LAK predicts that AlAsSSi (P3m1, no. 156) (biaxially strained by +1% in the (0001) plane, cell otherwise fixed) has a hole effective mass mh* harmonically averaged over directions of 0.581 m_e and a median photon energy of the optical transitions of 5.486 eV. PBEsol gives BeCd3Pb2Se6 (P3m1, no. 156) an effective mass of electrons of 0.60 m_e. r²SCAN gives Nb2W5 (R-3m, no. 166) (+2% biaxial strain parallel to (11-20)) a mean atomic volume of 16.8 A^3/atom. LDA predicts that S6SnV2 (C2/m, no. 12) (ferromagnetic) has a magnetic moment of 0.13 μB per atom. r²SCAN gives CaN3Ru (Cmcm, no. 63) a N(E) within ~0.2 eV of EF of 0.431 states/eV per atom. HSE06 predicts that Al2GaN5Sc2 (R-3m, no. 166) has a K0 of 244 GPa. PBEsol predicts that Cu4Hg5Mn (P4/mmm, no. 123) (remark: doubtful) has a spin polarisation near the Fermi level of -20.84 %, a magnetocrystalline anisotropy energy (MAE, easy axis positive) of 0.052 meV per atom and a uniaxial magnetocrystalline anisotropy constant Ku (positive for easy axis) of 0.515 MJ/m³. rev-vdW-DF2 predicts that Mn2S6Ti (C2/m, no. 12) (under 1 GPa pressure) has a largest Ti–ligand distance in the first coordination shell of 2.404 Å and a relative volume change of -2.793 %. r²SCAN gives ilmenite CdO3Ti (under 2 GPa pressure) a relative volume change of -1.144 %. PBEsol gives RbCuC2 (P42/mmc) a ΔHf of 0.36 eV per atom. HSE12s gives NbSe3TeZr (Pm, no. 6) (+1.5% biaxial strain parallel to (001)) a calculated energy band gap of 0.00 eV. vdW-DF3-opt1 gives GeSb2Se4 (I-4m2, no. 119) a mean atomic volume of 25.8 A^3/atom. HSE06+D3(BJ) gives C2H8IN (C2/m, no. 12) (under 4.5 GPa pressure) a lowest zone-center optical phonon frequency (negative if imaginary) of 37.45 cm^-1. HSE06 gives W2GaC (R3m) a mean atomic volume of 13.1 A^3/atom. r²SCAN gives Ag3Ti5 (P4/mmm, no. 123) a magnetic moment of 0.14 μB per atom. r²SCAN predicts that La2N3 (P-3m1, no. 164) (remark: without LO-TO splitting) has a highest phonon wavenumber at q = 0 (without LO–TO splitting) of 368 cm^-1. HSE06 predicts that Ge2IrNiSi2 (R-3m, no. 166) (remark: doubtful: it includes the strain energy of another functional's geometry) has a ΔHf of -0.29 eV per atom. PBEsol predicts that ZrGeO4 (I41/a) (-1.5% biaxial strain in the (001) plane, other dimensions held) (remark: doubtful) has a hole effective mass mh* harmonically averaged over directions of 1.414 m_e. PET-OMat-S (machine-learned potential) predicts that Ag7In2 (P-3m1) has a lowest zone-center optical phonon frequency (negative if imaginary) of 36.59 cm^-1. optB88-vdW gives O3S (P2_1/c, no. 14) (+4.5% shear, axes [001] and [010]) a calculated energy band gap of 6.00 eV. PBEsol predicts that a nanosheet of CdCl2 has an ionization potential (IP) of 7.90 eV. PET-MAD-S 1.6 (machine-learned potential) gives Au3CuS2 (I4_1/amd, no. 141) a mean atomic volume of 20.2 A^3/atom. LDA predicts that Mg7S5Se2 (R-3m) has a hole effective mass mh* harmonically averaged over directions of 0.533 m_e. PBEsol+DMFT gives As2HfMn2 (I4/mmm, no. 139) (biaxially strained by +1% in the (110) plane, cell otherwise fixed) a maximum long-time d-shell magnetic moment in the paramagnetic phase of 0.485 Bohr magnetons, a largest instantaneous d-shell moment m_inst of 1.964 Bohr magnetons and an effective mass enhancement of 1.512. r²SCAN gives rhombohedral CuLaO3 (-3% axial strain in the [0001] direction) a mean atomic volume of 11.4 A^3/atom. As measured, unstrained CuLaO3 (R-3c) has a volume of 11.54 Å³/atom (diffraction). MS0 predicts that La3LuO9Sc2 (P3m1, no. 156) has an effective mass of electrons of 1.75 m_e. mTASK predicts that ZnMn2SnO6 (R3) (spins ferromagnetic) has a magnetic moment of 0.80 μB per atom. HSE06+D3(BJ) predicts that C5H4N2O2 (P2_1/m, no. 11) (under 2 GPa pressure) (remark: doubtful) has a hole effective mass mh* harmonically averaged over directions of 5.805 m_e. LAK gives AgCu7 (Fm-3m, no. 225) (remark: doubtful: it includes the strain energy of another functional's geometry) a ΔHf of 0.11 eV per atom. HSE06 predicts that Cu2Ni6Zn (Fmmm, no. 69) (remark: doubtful: the cell isn't fully relaxed) has a ΔHf of -0.04 eV per atom. PBEsol gives Cd3S2Sn3Te4 (Pm, no. 6) a density of 6.456 g/cc, an average nearest-neighbour interatomic distance of 2.781 Å, a unit-cell parameter a of 7.389 Å, a lattice constant b of 4.216 Å, a c of 10.47 Å and a lattice angle β of the conventional cell of 91.94 °. WC predicts that SrSi2-type BaSi2 (remark: without LO-TO splitting) has a highest phonon wavenumber at q = 0 (without LO–TO splitting) of 363 cm^-1. In the lab, BaSi2 (orthorhombic, Pnma) shows a highest zone-centre phonon of 486 cm⁻¹ (film, Raman microscopy).